Computed values

## HgCd₂Te₃ (space group Cmc2₁, No. 36)
strained cells' levels (r²SCAN, without spin-orbit coupling) results
conduction-band deformation potential: 5.6 eV

## NdNiSi₃ (space group Cmmm, No. 65)
DFT-r2SCAN results
volume: 17.1 Å³/atom

## Mn2Ga3 (space group P-3m1)
DFT-r2SCAN results
mass per unit volume: 6.61 g/cm³
energy relative to competing phases: 53 meV atom⁻¹
E_coh per atom: 3.14 eV per atom
density of states at the Fermi level: 0.33 per eV per atom

## fluor-topaz (Al₂SiO₄F₂)
DFT-HSE06 results
volume: 9.6 Å³/atom
experiment: volume = 9.60 Å³/atom (diffraction)

## Fe8Ga2Ge (space group C2/m), (20-1) surface
DFT-r2SCAN results
surface energy: 1.66 J/m^2

## Li2ZnSnSe4 (space group Pc)
r²SCAN+rVV10 results
computed smallest direct band-gap energy E_g,dir: 2.06 eV
experiment: band gap = 1.87 eV (monoclinic)

## stannite-type CuZn₂InS₄, temperature: 300, mass of: Zn, mass: 200.6
Boltzmann equation in the hybrid HSE06, with Zn's mass set to 200.6 results
proportion of lattice thermal conductivity due to interband phonon tunnelling at 300 K (Boltzmann transport, HSE06, modified mass for one element): 0.85 %
four-phonon scattering fraction for heat-carrying phonons at 300 K (BTE, HSE06, one element's mass changed): 15.5 %
50% heat accumulation mean free path Λ_50 at 300 K from the Boltzmann transport equation (HSE06, mass substitution on one element): 283.9 nm
a-axis lattice thermal conductivity at 300 K (BTE, HSE06, atomic mass of one element modified): 11.49 W/(m K)
BTE-calculated LTC along the b axis at 300 K using the HSE06 hybrid functional with one element assigned a different mass: 11.49 W/(m K)
c-axis κ_L at 300 K (HSE06, phonon BTE, one element's mass modified): 10.93 W/(m K)

## Ni5Zn2Sb (space group I4/mmm)
DFT-r2SCAN results
energy width of the hyperbolic regime: 0.00 eV
C* value in CIELAB colour space: 14
L* value: 80
a*: 0.00
color coordinate b*: 14
lowest plasma energy E_p over electric-field directions: 4.32 eV